First-principles data

PBEsol predicts that Co2Pt2SiGe [P3m1] has a formation energy of -0.3 eV/atom.

PBEsol predicts that spinel LiV2O4 (-4.5% uniaxial strain along [001], other dimensions held) has a calculated band gap of 0.0 eV.

PBEsol predicts that a nanosheet of VSeTe (+1% uniaxial strain along a shortest lattice vector) has an ionization energy of 5.3 eV.

PBE+U predicts that Cs3Ni2ZnF9 [P6_3/mmc] has a largest spin moment on one atom of 1.830 μB.

PET-OMAD-S (machine-learned potential) gives SnO2 [P6222] (at 4 GPa) a volume of 20 Å³/atom. In experiments on SnO2 (P42/mnm) at ambient pressure, the volume is 11.97 Å³/atom (diffraction).

PBEsol gives MnS2 [Pnma] (+0.8% biaxial strain in the (001) plane) a net magnetic moment of 0.0 μB/atom.

PBE predicts that YSc6AlN8 [Pmm2] has a volume of 12 Å³/atom.

r²SCAN predicts that InY6Li [P-6m2] (on the lattice of CaY6Li) has a density of states within about 0.2 eV of the Fermi level of 1.367 states/eV per atom.

PBEsol predicts that Ge2BiSb3Te8 [Cm] has a formation energy of 0.0 eV/atom.

PBE+D3 predicts that rock-salt CaO [Fm-3m] has a hole mass (harmonic mean over directions) of 0.851 m_e, a shear modulus (Hill average) of 78.52 GPa, a Young's modulus (Hill average) of 190.3 GPa, an elastic constant C11 of 221.8 GPa and an elastic constant C12 of 54.38 GPa. As measured, CaO (Fm-3m) has a shear modulus of 81 GPa, a Young's modulus of 181 GPa (polycrystal, 273 K), a C11 of 224 GPa (lime, single crystal, 298 K) and a C12 of 60 GPa.

LDA predicts that AlBAsSb [R3m] has a density of states within about 0.2 eV of the Fermi level of 0.174 states/eV per atom and a mean Fermi velocity of 3.861 10⁵ m/s.

PET-OMAD-S (machine-learned potential) gives Ag2TiWO6 [R3] a volume of 11 Å³/atom.

HSE06 gives scheelite-type potassium pertechnetate (at 3 GPa) a calculated band gap of 4.6 eV.

PBE predicts that LaMnCo [Imma] (+3% biaxial strain in the (001) plane) has a volume of 18 Å³/atom.

PET-OMAD-S (machine-learned potential) gives cubic barium titanate (+0.75% shear strain between [110] and [001]) a lowest optical phonon at the zone centre (negative if imaginary) of -192.9 cm⁻¹.

SevenNet-l3i5 (machine-learned potential) gives a sheet of GeS2 a lowest optical phonon at the zone centre (negative if imaginary) of 116.8 cm⁻¹.

PBEsol gives YCrGe3 [P6_3/mmc] (spins alternating (0001) planes) a density of 6.846 g/cm³ and a mean distance to the nearest neighbour of 2.557 Å.

PBEsol gives ZnCdNi4O8 [F-43m] (no spin) a volume of 10 Å³/atom.

PBE predicts that HfZrTi2O8 [C222] (+1.5% biaxial strain in the (001) plane) has a lattice constant a of 5.620 Å, a lattice constant b of 10.36 Å, a lattice constant c of 5.441 Å, a density of 5.175 g/cm³, a mean distance to the nearest neighbour of 2.006 Å and a shortest distance from Ti to its first shell of neighbours of 1.996 Å.

rev-vdW-DF2 predicts that ordered W0.75Mo0.25Te2 [Pmm2] (+1.5% biaxial strain in the (010) plane) has a volume of 26 Å³/atom.

PBE predicts that ordered Mg0.125Cd0.875O [Pm] has a formation energy of -1.2 eV/atom.

LDA predicts that MoSeTe [P-6m2] (remark: doubtful: it includes the strain energy of another functional's geometry) has a formation energy of -0.4 eV/atom.

PBEsol gives InAlPSb [Pmm2] a volume of 22 Å³/atom.

PBE predicts that LaCeNiO4 [I4mm] (-1.5% biaxial strain in the (001) plane) (remark: doubtful) has a lattice constant a of 3.691 Å, a lattice constant c of 13.28 Å, a density of 7.377 g/cm³, a mean distance to the nearest neighbour of 2.089 Å, a shortest distance from O to its first shell of neighbours of 1.846 Å and a longest distance from O to its first shell of neighbours of 2.462 Å.

PBEsol predicts that In2Mn2N3Cl3 [P-6m2] has a density of states within about 0.2 eV of the Fermi level of 0.178 states/eV per atom, a spin polarisation near the Fermi level of 67.57 % and a largest spin moment on one atom of 3.846 μB.

PBEsol gives B3AlN2Sb2 [Pmm2] a density of states within about 0.2 eV of the Fermi level of 0.201 states/eV per atom.

r2SCAN+D3(BJ)-ATM predicts that TaMoS4 [P-6m2] has a density of states within about 0.2 eV of the Fermi level of 0.373 states/eV per atom.

PBEsol gives MoCo3 [Pm-3m] (on the lattice of NbCo3) an elastic constant C12 of 171.2 GPa, an elastic constant C44 of 170.7 GPa, a largest spin moment on one atom of 0.264 μB, a Poisson's ratio (Hill average) of 0.256, a longitudinal speed of sound in a polycrystal of 6.606 km/s and a transverse speed of sound in a polycrystal of 3.783 km/s.

rev-vdW-DF2 predicts that CrTe2 (chromium ditelluride) [Pa-3] has a density of states within about 0.4 eV of the Fermi level of 0.595 states/eV per atom, a largest spin moment on one atom of 2.659 μB and an energy relative to the octahedral (1T) structure of 52.05 meV/atom.

PET-MAD-S 1.6 (machine-learned potential) gives Mg2CdZnSe4 [Pm] (+2% uniaxial strain along [100]) a lowest optical phonon at the zone centre (negative if imaginary) of 46.94 cm⁻¹.

PBE+U gives Mn5AgF12 [Cmmm] a lattice constant a of 7.030 Å, a lattice constant b of 7.072 Å and a lattice constant c of 10.11 Å.

LDA predicts that SnFeGe [Ima2] (no spin) has a volume of 15 Å³/atom.